SrTiO3 [P4mm] by DFT (LDA) (remark: without LO-TO splitting) -> top optical phonon 560 cm⁻¹ [experiment: SrTiO3 (cubic perovskite, Pm-3m): highest zone-centre phonon = 546 cm⁻¹ (earlier experimental reports)]
C14 Laves phase Fe2Nb [P63/mmc], ε_biax = -1% in the (0001) plane by DFT-PBE -> strain normal to the (0001) plane 0.774 %
calomel (HgCl), ε_biax = -2% in the (100) plane by DFT (LDA) -> volume 24.9 Å³ per atom [experiment: unstrained HgCl (I4/mmm): volume = 27.35 Å³/atom (diffraction)]
GeSi3O8 [C2], external pressure of 8 GPa by DFT-PBEsol -> lowest optical phonon at the zone centre (negative if imaginary) 86.91 cm⁻¹
SnIn2CuO6 [P-6m2] by DFT-r2SCAN (remark: doubtful) -> spin polarisation near the Fermi level -43.31 %
GeSSe, sheet by DFT (LDA) -> energy of formation -0.21 eV per atom
CsPbI3 [Pm-3m], on the lattice of CsPbBr3 by r²SCAN+D3(BJ) -> mean electron mass 0.10 electron masses
MgF2 [Pa-3] by DFT-HSE06 -> theoretical smallest direct gap 9.330 eV [experiment: MgF2 (P42/mnm): band gap = 12.4 eV (reflectance)]
VNb3C2N2 [Cm] by DFT-PBEsol -> density of states within about 0.2 eV of the Fermi level 0.570 states/eV per atom
Mg2Zn3Se5 [R3m], on the lattice of Mg2Zn3S5 by DFT-PBEsol -> theoretical band gap 2.06 eV
CdPTe3 [C2/m], -2.25% uniaxial deformation along [100] by PBE+D3(BJ) (remark: doubtful: the gap is so narrow that the bands may be inverted) -> mean electron mass 0.31 electron masses
Ge2PBr, freestanding sheet, biaxial in-plane strain ε = +1% by DFT (LDA) -> theoretical band gap 1.13 eV